First-principles data

## A15 V3Pb [Pm-3n]
DFT-r2SCAN results
computed band gap Eg: 0.00 eV
observed: band gap 0 eV (A15, a metal, no gap)

## tetragonal ZnAu₂Cu [P4/mmm, No. 123]
DFT-HSE06 results
remark: without LO-TO splitting
top zone-centre optical mode: 170 cm⁻¹

## monoclinic ZrAg₂K₂Se₄ [C2/m, No. 12]
DFT-PBEsol results
atomic volume: 24.5 A^3/atom

## tetragonal Rh₂RuCuTa₈ [I4/mmm, No. 139], same cell size and shape as Zr₈CuRuRh₂
PET-MAD-S 1.6 (machine-learned potential) results
min. optical phonon freq. at Γ (imag. as negative): -84.76 cm⁻¹

## Ga5P4As [I-4]
DFT-PBEsol results
E_form: -0.39 eV/atom

## orthorhombic CdMgSSe [Pmm2, No. 25]
DFT-PBEsol results
θD^el: 227.9 K

## orthorhombic CuV₅ [Cmmm, No. 65]
PET-OMAD-S (machine-learned potential) results
remark: without LO-TO splitting
top zone-centre optical mode: 278 cm⁻¹

## Ir2AlGa [Fm-3m]
DFT-PBEsol results
atomic volume: 13.6 A^3/atom

## tetragonal In₅As₃Sb₂ [I-4m2, No. 119]
DFT-HSE06 results
computed band gap Eg: 0.16 eV
observed: InAs0.6Sb0.4 (random alloy without CuPt ordering, F-43m): band gap 0.12 eV (film, 13 K, photoluminescence)

## tetragonal HgLi₂Br₄ [I-42m, No. 121], P = 1 GPa
DFT-r2SCAN results
atomic volume: 27.4 A^3/atom

## cubic PbMgF₆ [Fm-3m, No. 225]
PET-MAD-S 1.6 (machine-learned potential) results
min. optical phonon freq. at Γ (imag. as negative): -74.95 cm⁻¹

## Ba2SeH2 [I4/mmm]
DFT-r2SCAN results
electron effective mass m*: 0.50 m_e